Computed values

| crystal | symmetry | case | functional | result | lab value |
|---|---|---|---|---|---|
| tetragonal NaLaCuTe4 | P4/nmm | - | r2SCAN+rVV10 | crystallographic density D_x 6.25 g/cc; formation energy ΔE_cp relative to the most competing phases 8 meV atom⁻¹; cohesive energy 3.76 eV per atom; electronic density of states at the Fermi level N(E_F) 0.36 per eV per atom | - |
| Sr2Pt4SiAs2 | I-4m2 | - | DFT-r2SCAN | heat of formation -0.89 eV per atom | - |
| tetragonal lithium zinc thiophosphate (LiZnPS4) | I-4 | - | DFT-r2SCAN | cell volume per atom 21.3 Å3/atom | volume = 20.96 Å³/atom (diffraction) |
| trigonal K2Ca2Si2O7 | P-31m | neutral vacant Si site (Va_Si), Si-rich | DFT-r2SCAN | formation energy 13.39 eV | - |